According to DFT (PBE), calciotantite (CaTa₄O₁₁) has a volume of 13 Å³ per atom. In the lab, it shows a volume of 12.84 Å³/atom (diffraction).
According to RPBE, Br6 Te1 Tl2 (space group P4/mnc, tetragonal) (remark: it relaxed far from the starting structure) has a volume of 44 Å³ per atom. Measurements on Br6 Te1 Tl2 (P4/mnc) find a volume of 33.10 Å³/atom (diffraction).
At the rVV10 level, perovskite EuMnO₃ shows a volume of 11 Å³ per atom. When it is measured, the volume is 11.67 Å³/atom (diffraction).
According to PBE+D3, chalcopyrite AgGaS₂ (space group I-42d, tetragonal) has a volume of 21 Å³ per atom. Experimentally, it has a volume of 21.15 Å³/atom (diffraction).
At the HSE06 hybrid DFT level, Hf3 Si2 (space group P4/mbm, tetragonal) shows a volume of 18 Å³ per atom.
At the SCAN level, rock-salt LaS (space group Fm-3m, cubic) shows a volume of 25 Å³ per atom. In experiments on LaS (Fm-3m), the volume is 24.24 Å³/atom (diffraction).
At the PBE+D3 level, La1 Rh1 (space group Cmcm, orthorhombic) shows a volume of 23 Å³ per atom.
According to PBE+U, MnI2 (space group P-3m1) has a volume of 40 Å³ per atom.
According to DFT (PBEsol), body-centered cubic Rb has a volume of 86 Å³ per atom. Experimentally, Rb (Im-3m) has a volume of 88.56 Å³/atom (90 K, diffraction).
At the HSE06+D3 level, Al1 Ni1 Y1 (space group P-62m, hexagonal) shows a volume of 17 Å³ per atom.
At the r2SCAN+D4 level, Y₃Sc₂Al₃O₁₂ garnet shows a volume of 12 Å³ per atom. As measured, it has a volume of 11.55 Å³/atom (diffraction).
At the revPBE+D3 level, Ag3 O4 P1 (space group P-43n, cubic) shows a volume of 14 Å³ per atom. When it is measured, the volume is 13.68 Å³/atom (diffraction).
At the HSE06+D3 level, xenotime TmPO₄ shows a volume of 11 Å³ per atom. When it is measured, the volume is 11.62 Å³/atom (diffraction).
At the B3LYP level, orthorhombic CoP shows a volume of 12 Å³ per atom. In experiments on CoP (Pnma), the volume is 11.66 Å³/atom (diffraction).
According to HSE06 hybrid DFT, Ce1 Ru2 Si2 (space group I4/mmm, tetragonal) has a volume of 17 Å³ per atom. When it is measured, the volume is 17.15 Å³/atom (diffraction).
At the DFT-LDA level, half-Heusler LiCdP (space group F-43m, cubic) shows a volume of 18 Å³ per atom.
At the revPBE+D3 level, Magnéli phase V₅O₉ (space group P-1, triclinic) shows a volume of 10 Å³ per atom. Experimentally, it has a volume of 10.00 Å³/atom (diffraction).
According to r2SCANh, chalcocyanite (CuSO₄) has a volume of 11 Å³ per atom. As measured, it has a volume of 11.27 Å³/atom (100 K, diffraction).
At the revPBE level, Pt3 Ta1 (space group P2₁/m, monoclinic) shows a volume of 16 Å³ per atom. In experiments on Pt3 Ta1 (P21/m), the volume is 15.35 Å³/atom (diffraction).
At the BLYP level, CdI2-type VCl₂ (remark: it relaxed far from the starting structure) shows a volume of 44 Å³ per atom.
According to DFT (PBEsol), CaAlSiN3 (space group Cc) has a volume of 12 Å³ per atom.
According to AM05, zinc-blende CuCl (space group F-43m, cubic) has a volume of 19 Å³ per atom. Experimentally, it has a volume of 19.90 Å³/atom (diffraction).
At the r2SCAN+D3 level, A15 Nb₃Pb shows a volume of 19 Å³ per atom. Experimentally, it has a volume of 18.96 Å³/atom (diffraction).
At the vdW-DF3-opt2 level, Ba2 Hg1 S5 (space group Pnma, orthorhombic) shows a volume of 27 Å³ per atom. In experiments on it, the volume is 27.67 Å³/atom (293 K, diffraction).